## MnCrV8 (space group C2/m)
DFT (PBEsol) results
remark: without LO-TO splitting
highest zone-center phonon: 315 cm-1

## Al6AgBa (space group P4/mmm)
PET-OMAD-S (machine-learned potential) results
remark: without LO-TO splitting
highest zone-center phonon: 364 cm-1

## LiNa2SbSe4 (space group I-4)
DFT (PBEsol) results
remark: doubtful: it relaxed to a cell whose proportions differ from the given one's by over 8%; without LO-TO splitting
highest zone-center phonon: 382 cm-1

## AlInZrNb (space group P4mm)
PET-OMAD-S (machine-learned potential) results
remark: without LO-TO splitting
highest zone-center phonon: 314 cm-1

## Sn2AgSb (space group P4/mmm)
MACE-MPA-0 (machine-learned potential) results
remark: without LO-TO splitting
highest zone-center phonon: 110 cm-1

## C5FeO5 (space group C2/c), at a pressure of 4.5 GPa
PET-OMAD-S+D3(BJ) (machine-learned potential) results
remark: without LO-TO splitting
highest zone-center phonon: 2122 cm-1
experiment: C5FeO5 (C2/c) at ambient pressure: highest zone-centre phonon 2116 cm⁻¹ (120 K, Raman spectroscopy)

## C10F8 (space group P21/c), at a pressure of 1.5 GPa
r2SCAN+D3(BJ) results
remark: without LO-TO splitting
highest zone-center phonon: 1695 cm-1

## V3AlN (space group Cmcm)
MACE-MPA-0 (machine-learned potential) results
remark: without LO-TO splitting
highest zone-center phonon: 603 cm-1